compound & space group & case & method & remark & result & experiment \\
\hline
ordered Cd0.5Zn0.5S & R3m & fixed CdZnSe2 cell & PBEsol & - & lowest optical phonon frequency at Γ (imaginary shown as negative) 61.60 cm^-1 & - \\
W4SeS7 & R3m & +1% biaxial strain in the (0001) plane & PBE+D3(BJ) & without LO-TO splitting & highest Γ-point phonon frequency 422 cm^-1 & - \\
ordered LiCl0.8Br0.2 & I4/mmm & - & PET-OMAD-S (machine-learned potential) & - & lowest optical phonon frequency at Γ (imaginary shown as negative) 62.95 cm^-1 & - \\
ordered TaGa0.5Al0.5 & Pmmm & (001)-plane biaxial strain: -0.75% & PBEsol & - & longest Al bond length in the first coordination shell 2.848 Å; strain along the (001) plane normal 0.353 % & - \\
ordered Ta0.5Nb0.5P & Imm2 & (001)-plane biaxial strain: -1.6% & PBE & - & atomic volume 15.7 Å³/atom & - \\
β-GaAlO3 & C2/m & (010)-plane biaxial strain: +1.2% & RPBE & - & elastic strain energy 3.096 meV atom⁻¹; direction-averaged in-plane stress σ_ip (positive for tension) 3.811 GPa & - \\
KInBr2 & P-3m1 & - & PBE & doubtful & direction-averaged hole mass m_h (harmonic mean) 1.613 mₑ & - \\
HfIn3N4 & Pm-3m & - & PBEsol & without LO-TO splitting & highest Γ-point phonon frequency 464 cm^-1 & - \\
Ga2AlAs3 & P3m1 & - & LDA & - & lowest optical phonon frequency at Γ (imaginary shown as negative) 56.06 cm^-1 & - \\
AgI & F-43m & - & r2SCAN & without LO-TO splitting & highest Γ-point phonon frequency 96 cm^-1 & AgI (P63mc): highest zone-centre phonon = 112 cm⁻¹ (nanostructure, Raman scattering) \\
Nd2Ti3Mn2Fe12 & R-3m & - & PBE & - & atomic volume 14.6 Å³/atom & - \\
InGaSeTe & P42/mcm & - & MACE-MPA-0 (machine-learned potential) & - & highest Gamma-point phonon wavenumber of the calculated cell 242.4 cm^-1; total energy with respect to the Fmmm-ordered phase 5.901 meV atom⁻¹ & - \\